Calculated properties

Within r²SCAN, VCrCl4I2 [C2/m] (remark: not the ground state) is found to have a largest local magnetic moment (spin contribution) of 2.858 Bohr magnetons. Within BEEF-vdW, monoclinic SrCuBiSe$_3$ [#11] is found to have a calculated minimum direct energy gap of 0.767 eV. Within r2SCAN+D3(BJ)-ATM, a neutral Sc-on-Ag antisite (next to 5 Ag, 3 Sc and 2 Y) in YScAg4 [Cmmm] (36-atom cell) is found to have a density of states N(E) averaged over approximately E$_F$ ± 0.4 eV of 0.494 states/eV per atom. The neutral point defect Co$_{Al}$ (11-fold site) in tetragonal TiCoAl$_5$ [#123] (28-atom cell) was studied in PBEsol, where its density of states N(E) averaged over approximately E$_F$ ± 0.4 eV equals 0.475 states/eV per atom. Within LDA, the (100) surface of Co4Pt4Ni [I4/mmm] (7.9 Å film) is found to have a density of states N(E) averaged over approximately E$_F$ ± 0.2 eV of 1.292 states/eV per atom, an electron spin polarization in an energy window around E$_F$ of -44.15 % and a largest local magnetic moment (spin contribution) of 1.935 Bohr magnetons. Within DD-r2SCANH, the point defect Cr$_{Ag}$ in 2H delafossite AgAlO$_2$ (1 in 8) is found to have a calculated max. energy gap near E$_F$ of 1.299 eV, a calculated energy gap between occupied and unoccupied states of 1.299 eV, a net spin magnetic moment per cell of 5 Bohr magnetons and a largest local magnetic moment (spin contribution) of 4.134 Bohr magnetons. In the lab, undoped AgAlO2 (Pna21) shows a band gap of 2.95 eV (powder). Within r²SCAN, the neutral point defect V$_{Sn}$ in cubic Ti$_6$PtSn [#200] (32-atom cell) is found to have an avg. 1NN radial relaxation around the defect (+ outward, − inward) of -0.018 Å and a maximum change in position of a host atom of 0.019 Å. trigonal Ga$_4$Al$_2$AsSb$_5$ [#156] was studied in r²SCAN, where its cell parameter a equals 8.605 Å and its c lattice constant equals 21.00 Å. The (101) facet of tetragonal TaV$_2$Mn$_3$ [#123] (8.3 Å film) was studied in MACE-MPA-0 (machine-learned potential), where its surface energy equals 2.82 J m⁻². The (110) facet of tetragonal NbRu$_2$RhAl$_2$ [#99] (8.6 Å film) was studied in r²SCAN, where its electron work function equals 4.61 eV. Within PBEsol, the (100) surface of VCo4Ga3 [I4/mmm] (6.0 Å film) is found to have a mean NN distance of 2.392 Å, a slab thickness between the outermost nuclei of 4.511 Å and a min. internuclear distance of 2.345 Å. The neutral point defect Ni$_{Pt}$ (next to 12 Pt) in hexagonal Pt$_3$Ni [#187] (36-atom cell) was studied in r²SCAN (remark: doubtful: the run may have ended in a false, metastable or unconverged electronic or spin state), where its density of states N(E) averaged over approximately E$_F$ ± 0.4 eV equals 1.129 states/eV per atom, its electron spin polarization in an energy window around E$_F$ equals -47.64 %, its net spin magnetic moment per cell equals 18.29 Bohr magnetons and its largest local magnetic moment (spin contribution) equals 1.119 Bohr magnetons.